DFT results

Sc₂Co (No. 140)
functional: GGA-PBE
volume: 18.6 Å³ per atom
expt.: volume 19.04 Å³/atom (diffraction)

srebrodolskite (Ca₂Fe₂O₅)
functional: LDA
volume: 11.2 Å³ per atom
expt.: volume 12.38 Å³/atom (diffraction)

bcc Na
functional: revPBE
volume: 39.3 Å³ per atom
expt.: volume 39.49 Å³/atom (293 K, diffraction)

kyawthuite (BiSbO₄)
functional: r2SCAN+rVV10
volume: 12.9 Å³ per atom
expt.: volume 12.86 Å³/atom (293 K, diffraction)

PdGa (No. 198)
functional: optB86b-vdW
volume: 14.9 Å³ per atom
expt.: volume 14.68 Å³/atom (295 K, diffraction)

K₂Mo₂O₇ (No. 2)
functional: RPBE
remark: it relaxed far from the starting structure
volume: 19.3 Å³ per atom
expt.: volume 15.79 Å³/atom (diffraction)

NbS₂Cl₂ (No. 12)
functional: HSEsol
volume: 23.1 Å³ per atom
expt.: volume 21.90 Å³/atom (diffraction)

fluorite CdF₂
functional: PET-MAD (a learned potential that was trained on r2SCAN), at its own relaxed structure and not DFT's
volume: 13.0 Å³ per atom
expt.: volume 13.03 Å³/atom (diffraction)

Li₃Al₂ (No. 166)
functional: GGA-PBEsol
volume: 15.9 Å³ per atom

Mg₃Sb₂ (No. 164)
functional: MACE-MPA-0 (a learned potential that was trained on PBE), at its own relaxed structure and not DFT's
volume: 27.0 Å³ per atom
expt.: volume 26.18 Å³/atom (diffraction)

CaF2-type CoSi₂
functional: RPBE
volume: 13.1 Å³ per atom
expt.: volume 12.87 Å³/atom (diffraction)

olivine Tm₂ZnS₄
functional: r2SCANh
volume: 23.0 Å³ per atom
expt.: volume 23.21 Å³/atom (diffraction)